SrGaSiH (P3m1): calculated and measured properties

### Lattice constant c
| source | value | notes |
|---|---|---|
| HSE06 | 4.984 Å | calculated |
| r2SCAN | 4.988 Å | calculated |
| PBE | 4.992 Å | calculated |
| PBEsol | 4.843 Å | calculated |
| experiment | 5.003 Å | diffraction |

### Lattice constant a
| source | value | notes |
|---|---|---|
| PBE | 4.192 Å | calculated |
| r2SCAN | 4.165 Å | calculated |
| HSE06 | 4.172 Å | calculated |
| PBEsol | 4.15 Å | calculated |
| experiment | 4.188 Å | diffraction |

### Volume
| source | value | notes |
|---|---|---|
| r²SCAN+D3(BJ) | 18.49 Å³/atom | calculated |
| PBEsol+D3 | 17.87 Å³/atom | calculated |
| LDA | 17.43 Å³/atom | calculated |
| CHGNet 0.3.0 (machine-learned potential) | 19.39 Å³/atom | calculated |
| LAK | 19.35 Å³/atom | calculated |
| PET-MAD-S 1.6 (machine-learned potential) | 18.66 Å³/atom | calculated |
| rev-vdW-DF2 | 18.56 Å³/atom | calculated |
| PET-OMAD-S (machine-learned potential) | 18.04 Å³/atom | calculated |
| PBE | 19.12 Å³/atom | calculated |
| PBE0 | 18.73 Å³/atom | calculated |
| PET-MAD-S 1.6+D3(BJ) (machine-learned potential) | 18.27 Å³/atom | calculated |
| r2SCAN | 18.73 Å³/atom | calculated |
| HSE06 | 18.77 Å³/atom | calculated |
| PBEsol | 18.08 Å³/atom | calculated |
| experiment | 19.00 Å³/atom | diffraction |